Computed values

HSE predicts that InYAgNaI6 (space group No. 146) (+2% (0001) biaxial strain) has a lattice strain Δd/d0 of the (0001) planes of -2.146 %.
Experiment gives unstrained Ta (Im-3m) a volume of 18.06 Å³/atom (diffraction). PET-OMAD-S (machine-learned potential) predicts that bcc Ta (-1% (111) biaxial strain) has a V/N of 17.6 Å³ per atom.